PBE0 run on α-cristobalite SiO2 (P41212) finished: calculated VBM–CBM gap = 8.18 eV; vs experiment: SiO2 (amorphous, fused silica): band gap 8.9 eV
DFT-LDA run on Al2InAsSb2 (P3m1), (11-20)-oriented surface, 4.4 Å film finished: calculated VBM–CBM gap = 1.50 eV
DFT (PBE) run on ZnTi, (110) film, about 9 Å thick, with Pd for the outermost Zn finished: calculated VBM–CBM gap = 0.00 eV
r²SCAN+rVV10 run on rutile VO2, (100)-oriented surface, 11.4 Å film (remark: doubtful) finished: calculated VBM–CBM gap = 0.00 eV; vs experiment: bulk VO2 (P21/c): band gap 0.7 eV (300 K)
DFT (PBE) run on Pb5S4Se (C2/m), (100)-oriented surface, 6.2 Å film finished: calculated VBM–CBM gap = 0.73 eV
HSE06 hybrid DFT run on In4PAs2Sb (Pmm2) finished: calculated VBM–CBM gap = 0.38 eV
r2SCAN meta-GGA run on TiZnO3 (Pna2_1) finished: calculated VBM–CBM gap = 3.19 eV; vs experiment: TiZnO3 (R-3): band gap 3.1 eV
HSE06 hybrid DFT run on HgCdTe2 (R3m), (11-20)-oriented surface, 9.2 Å film finished: calculated VBM–CBM gap = 1.65 eV
PBE+D3 run on ZnO finished: calculated VBM–CBM gap = 0.96 eV; vs experiment: band gap 3.37 eV (wurtzite)
rev-vdW-DF2 run on GaSe (P-6m2), sheet, 2 layers finished: calculated VBM–CBM gap = 1.36 eV; vs experiment: GaSe (monolayer, P-6m2): band gap 3.5 eV (monolayer, film, scanning tunnelling spectroscopy)
r²SCAN+D3(BJ) run on CaBiS2F (P4/nmm), sheet, 2 layers (remark: doubtful: the k-points may have missed a band edge, or a crossing of bands) finished: calculated VBM–CBM gap = 0.69 eV
HSE06@PBE run on ZnHgS2 (P3m1) finished: calculated VBM–CBM gap = 1.45 eV
HSE06@PBE run on PtSnS2Se2 (C2/m), sheet, 2 layers finished: calculated VBM–CBM gap = 1.16 eV
PBE0@PBE run on AlGaN2 (Cm), (010)-oriented surface, 4.8 Å film finished: calculated VBM–CBM gap = 3.52 eV
DFT (PBE) run on rock-salt PbS, (110)-oriented surface, 4.2 Å film finished: calculated VBM–CBM gap = 1.79 eV; vs experiment: bulk PbS (Fm-3m): band gap 0.41 eV (direct)
PBEsol+D3(BJ) run on Cs3P2BrCl8 (C2/m) finished: calculated VBM–CBM gap = 2.04 eV
HSE03 run on ZrPbS3 (Pnma) finished: calculated VBM–CBM gap = 1.45 eV
r2SCAN meta-GGA run on Ta3CN2 (Imm2) finished: calculated VBM–CBM gap = 0.00 eV
r²SCAN0 run on VTl3Se2S2 (Fmm2) finished: calculated VBM–CBM gap = 2.84 eV
r2SCAN meta-GGA run on pyrite PdSe2, (110)-oriented surface, 9.0 Å film finished: calculated VBM–CBM gap = 0.00 eV; vs experiment: bulk PdSe2 (distorted pyrite-type orthorhombic, Pbca): band gap 0.4 eV
r2SCAN meta-GGA run on AuAgK4As2 (C2/m) finished: calculated VBM–CBM gap = 1.34 eV
DFT (PBEsol) run on Cd3S2Se (P-3m1), (11-20)-oriented surface, 7.7 Å film finished: calculated VBM–CBM gap = 0.19 eV
HSE06 hybrid DFT run on Ga3In2As5 (Cm), (010)-oriented surface, 6.2 Å film finished: calculated VBM–CBM gap = 0.99 eV; vs experiment: Ga0.6In0.4As (alloy, F-43m): band gap 0.9 eV (polycrystal, direct, n-type, extrapolated to 0 K, optical absorption)
DFT (PBEsol) run on YVO4 (I41/amd), (110) surface, 5.0 Å film finished: calculated VBM–CBM gap = 3.11 eV; vs experiment: bulk YVO4 (I41/amd): band gap 3.8 eV